{"compound": "SnGeSSe3", "system": "freestanding sheet", "method": "DFT-r2SCAN", "calculated minimum direct energy gap [eV]": 0.839}
{"compound": "cubic Sc3AlN4", "space_group": "#215", "system": "uniaxially strained by -0.75% along [110]", "method": "GLLB-SC", "direction-averaged hole mass m_h (harmonic mean) [m₀]": 2.665}
{"compound": "orthorhombic PbSi3C2Ge2", "space_group": "#38", "system": "at 10 GPa", "method": "GFN1-xTB (tight binding)", "V/N [A^3/atom]": 16.4}
{"compound": "orthorhombic TeO2", "space_group": "#26", "method": "PBE+D3(BJ)", "remark": "doubtful", "calculated minimum direct energy gap [eV]": 3.153, "measured": "TeO2 (alpha-TeO2 (paratellurite), P41212): smallest direct gap 3.79 eV (powder, diffuse reflectance spectroscopy)"}
{"compound": "monoclinic AuAsP2O7", "space_group": "#5", "method": "DFT-r2SCAN", "remark": "doubtful: it includes the strain energy of another functional's geometry", "ΔE_f [eV atom⁻¹]": -1.62}
{"compound": "hexagonal Rb6MnO4", "space_group": "#186", "method": "DFT-PBEsol", "remark": "not the ground state", "max. atomic spin moment m_s [μ_B]": 3.436}
{"compound": "β-GeTe", "method": "MACE-MPA-0 (machine-learned potential)", "V/N [A^3/atom]": 27.1, "measured": "volume 27.27 Å³/atom (diffraction)"}
{"compound": "LiAgCuTe2", "space_group": "C2/m", "method": "LAK", "D(E) averaged from about 0.2 eV below to about 0.2 eV above E_F [states/eV per atom]": 0.307}
{"compound": "rhombohedral GeSnSTe", "space_group": "#160", "method": "DFT-PBE", "wavenumber of the lowest-lying optical phonon at the Brillouin zone centre (negative if imaginary) [1/cm]": 58.55}
{"compound": "orthorhombic TiZrSi2", "space_group": "#26", "method": "MACE-MPA-0 (machine-learned potential)", "arithmetic mean of the Voigt and Reuss shear moduli [GPa]": 96.43, "polycrystalline Young's modulus (Hill) [GPa]": 238.4}
{"compound": "rutile GeO2", "system": "uniaxially strained by +0.8% along [100]", "method": "DFT-PBEsol", "direction-averaged hole mass m_h (harmonic mean) [m₀]": 1.323, "total energy per atom referenced to zero strain [meV atom⁻¹]": 0.264, "σ_uniaxial (tensile > 0) [GPa]": 1.359}
{"compound": "orthorhombic HfTiGe2Si2", "space_group": "#22", "system": "-1.6% biaxial strain parallel to (010)", "method": "DFT-PBE", "longest Ti bond length in the first coordination shell [Å]": 2.958, "strain perpendicular to the (010) plane [%]": 0.486}